Within r2SCAN, Sr2Cu4SnSb3 [P-4m2] is found to have an unscreened Drude plasma energy of 3.31 eV, a minimum Drude plasma frequency over polarization directions of 2.27 eV, a ħω of the lowest plasmon of 13.26 eV, a solar absorptance at zero transmittance of 48 %, a luminous transmittance of a 10 nm thick film of 37 % and a hyperbolic window width of 0.19 eV.
Within r2SCAN+rVV10, Sr3GeSe4 [No. 31] is found to have a Bader partial charge averaged over Sr sites of 1.50 e, a Bader partial charge averaged over Ge sites of 0.70 e and a Bader partial charge averaged over Se sites of -1.30 e.
Rb2Fe2I7 [No. 8] was studied in r2SCAN+U+rVV10, where its number of 4p electrons per rubidium atom in filled states equals 6.0, its centroid of the occupied Rb 4p PDOS (E_VBM = 0) equals -10.09 eV, its number of 3d electrons per iron atom in filled states equals 6.2, its centroid of the occupied Fe 3d PDOS (E_VBM = 0) equals -4.64 eV, its number of 5p electrons per iodine atom in filled states equals 5.5 and its centroid of the occupied I 5p PDOS (E_VBM = 0) equals -1.40 eV.
Within r2SCAN, WMnRu2 [No. 225] is found to have a local magnetic moment on Mn of 3.87 μ_B and a local magnetic moment on Ru of 0.42 μ_B.
Within r2SCAN, Ca2Pd4CuSb3 [No. 115] is found to have a ħω_p of 4.08 eV, a root-mean-square Fermi velocity of 5.58 ×10⁵ m/s, a bulk resistivity × electron mean free path of 17.2 ×10⁻¹⁶ Ω m², a minimum unscreened plasma frequency of 3.09 eV, a plasma frequency along the direction where it is highest of 4.50 eV and a product of bulk resistivity and mean free path (ρ0λ) along the optimal axis of 14.5 ×10⁻¹⁶ Ω m².
Within r2SCAN+rVV10, C26H40FeN2O2 [No. 2] is found to have a me* (DOS) of 7.7 mₑ, a conduction-band effective DOS at room temperature of 5.4e+20 cm^-3, a CB1–CB2 separation of 0.03 eV, a hole DOS effective mass of 26 mₑ, an effective density of states in the valence band at room temperature of 3.4e+21 cm^-3 and an E(VB) − E(VB−1) of 0.07 eV.
BaSe2S [No. 113] was studied in r2SCAN+rVV10, where its ΔHf equals -1.24 eV per atom.
alpha-silver metavanadate was studied in r2SCAN, where its average volume per atom equals 14.4 Å^3/atom. In experiments on it, the volume is 14.08 Å³/atom (diffraction).